DFT results

| Crystal | Space group | System | Theory | Remark | Result | observed |
|---|---|---|---|---|---|---|
| Al1 In1 Sb2 | #122 | - | PET-OMat-S (machine-learned potential) | - | V/N 33.2 Å³ per atom | - |
| Au1 Pb1 Y1(110) | #216 | 9.5 Å film | r²SCAN | - | work function 3.72 eV | - |
| CaHF | F-43m | (110) surface, 9.7 Å film | SevenNet-l3i5 (machine-learned potential) | - | E<sub>surf</sub> 0.50 J m⁻² | - |
| Br1 C2 I1 Y2 | #8 | sheet, 1 layer | LDA | doubtful | work function 4.61 eV | - |
| SnO | Pmn21 | sheet, 2 layers | rev-vdW-DF2 | - | avg. NN distance r<sub>NN</sub> 2.147 Å; thickness d from the bottommost to the topmost atom 8.595 Å; average spacing between adjacent layers 5.905 Å | - |
| Bi | - | (11-20) film, about 9 Å thick, with Ge for the outermost Bi | PBE+SOC | - | density of states within about 0.2 eV of the Fermi energy 0.430 states/eV per atom | - |
| Mo1 Te2 | - | sheet | LDA | - | CBM depth below vacuum 3.91 eV | - |
| TaWS2Se2 | P-6m2 | Bi substituting for Ta, 25% Bi | LDA | doubtful: the average over energy may be far from the value at the Fermi level itself, and can even change the other way | density of states within about 0.4 eV of the Fermi energy 0.321 states/eV per atom | - |
| AlB2 | P6/mmm | (11-20) surface, 7.5 Å film | rev-vdW-DF2 | doubtful: it includes the strain energy of another functional's geometry | E<sub>surf</sub> 2.24 J m⁻² | - |
| Mo1 S5 Se3 W3 | #8 | - | PBE+D3(BJ) | - | calculated widest band gap in the vicinity of the Fermi level 0.818 eV; calculated electronic gap between occupied and empty levels 0.818 eV | - |
| Cd2 O6 Sn1 Ti1 | #146 | - | GGA-PBEsol | - | V/N 12.4 Å³ per atom | - |
| ZnGeN2 | R3m | (11-20) surface, 6.4 Å film | LDA+U | - | CBM depth below vacuum 5.30 eV | - |
| In3 P1 Sb2(100) | #119 | 4.5 Å film | GGA-PBE | - | avg. NN distance r<sub>NN</sub> 2.682 Å; slab thickness d between the centres of the outermost atoms 3.980 Å; minimum atomic pair distance r<sub>min</sub> 2.505 Å | - |
| NiCu2 | - | (111) film, about 13 Å thick, with Pt for the outermost Cu | GGA-PBEsol | - | net spin moment 0.19 μB per atom | - |
| Fe2 Se1 Te1(11-20) | #187 | 7.8 Å film | PW91 | - | calculated band gap 0.00 eV | - |
| BaSiN2 | Cmce | - | HSE06@PBE | - | calculated E<sub>g</sub> (direct) 4.243 eV | band gap 4.1 eV (powder, diffuse reflectance) |
| Cl1 H1 Li2(10-10) | #166 | 3.8 Å film | HSE06@PBE | - | CBM depth below vacuum 1.99 eV | - |
| rock-salt NbC | Fm-3m | (110) surface, 7.9 Å film | SevenNet-l3i5 (machine-learned potential) | - | E<sub>surf</sub> 2.54 J m⁻² | NbC (Fm-3m): mean surface energy 2.35 J/m² |
| S1 Se1 Si1 | #46 | - | HSE06@PBE | - | calculated band gap 2.93 eV | - |
| TaN | - | (11-20) film, about 10 Å thick, with V for the outermost Ta | r²SCAN | - | net spin moment 0.28 μB per atom | - |
| Cr1 Fe1 Rh2 | #47 | - | GGA-PBEsol | doubtful | density of states within about 0.2 eV of the Fermi energy 0.895 states/eV per atom; average band velocity magnitude at E<sub>F</sub> 3.504 10⁵ m/s; DOS spin polarization near E<sub>F</sub> -2.43 %; largest atomic spin magnetic moment 2.555 μB | - |
| Al3 Ga1 O6(11-20) | #148 | 4.9 Å film | r²SCAN | - | CBM depth below vacuum 3.55 eV | - |
| Hf3 Si8 Ti4 Zr1 | #6 | neutral vacancy on the Ti sublattice (site 1 of 4), 32-atom cell, from the pure elements | LDA | doubtful: it includes the strain energy of another functional's geometry | E<sub>form</sub> 3.65 eV | - |
| La1 O8 Ta2 Y1 | #3 | W dopant on a Ta site (site 1 of 2), 1 in 4 | GGA-PBEsol | doubtful | energy of substitution 3.61 eV | - |